PET-OMat-S (machine-learned potential) gives zinc-blende SiGe (F-43m) a volume of 22 Å³ per atom.

LDA gives tetragonal Mn2NiAu (P4/mmm) a volume of 13 Å³ per atom.

r2SCAN gives Ta2Mo2CN (I-4m2) a volume of 13 Å³ per atom.

PBE gives orthorhombic zirconium silicate (Cmmm) a volume of 11 Å³ per atom. Measurements on ZrSiO4 (I41/amd) find a volume of 10.94 Å³/atom (diffraction).

rigid-ion Morse (force field) gives cubic BST50 (Fm-3m) a volume of 12 Å³ per atom.

PET-OMat-S (machine-learned potential) predicts that marcasite FeTe2 (Pnnm) has a volume of 21 Å³ per atom. As measured, it has a volume of 21.44 Å³/atom (diffraction).

r2SCAN predicts that rhombohedral potassium chromium disulfide (R-3m) has a volume of 20 Å³ per atom. Measurements on KCrS2 (R-3m) find a volume of 19.99 Å³/atom (diffraction).

PBE predicts that CoNiSi4 (P4/nmm) has a volume of 13 Å³ per atom.

PET-MAD-S 1.6 (machine-learned potential) gives monoclinic calcium metavanadate (C2/m) a volume of 15 Å³ per atom.

PBE+D3(BJ) gives monoclinic Re2Mo2S5Se3 (Pm) a volume of 18 Å³ per atom.

r²SCAN+rVV10 predicts that Ag3In4Bi (Pm) has a volume of 23 Å³ per atom.

PBEsol gives tetragonal CoNiCu (I4mm) a volume of 11 Å³ per atom.

SevenNet-0 (machine-learned potential) gives O3-NaTiO2 (R-3m) a volume of 11 Å³ per atom.

PET-OMAD-S+D3(BJ) (machine-learned potential) predicts that monoclinic ScBiSb2Te6 (Cm) has a volume of 30 Å³ per atom.

MACE-MPA-0 (machine-learned potential) gives monoclinic SnGe3O8 (C2) a volume of 17 Å³ per atom.

PBE gives triclinic ScAlGa6O12 (P1) a volume of 11 Å³ per atom.

AM05 predicts that orthorhombic Y2Ni2Al (Immm) has a volume of 18 Å³ per atom.

PET-OMat-S (machine-learned potential) gives orthorhombic Al3AsP2 (Cmc21) a volume of 22 Å³ per atom.

PBEsol predicts that chalcopyrite cadmium germanium arsenide has a volume of 25 Å³ per atom.

r2SCAN predicts that monoclinic Pd3Pt2NiSiGe2 (Pm) has a volume of 14 Å³ per atom.

SevenNet-0+D3(BJ) (machine-learned potential) gives hexagonal silica (P6222) a volume of 14 Å³ per atom. When it is measured, the volume is 13.23 Å³/atom (diffraction).

PET-OMAD-S (machine-learned potential) predicts that cubic Ba2AgSb (Fm-3m) has a volume of 34 Å³ per atom.

PBE predicts that K3RbF2Cl2 (Pm) has a volume of 29 Å³ per atom.

PBE predicts that hexagonal MgYTl (P-62m) has a volume of 26 Å³ per atom. When it is measured, the volume is 24.92 Å³/atom (diffraction).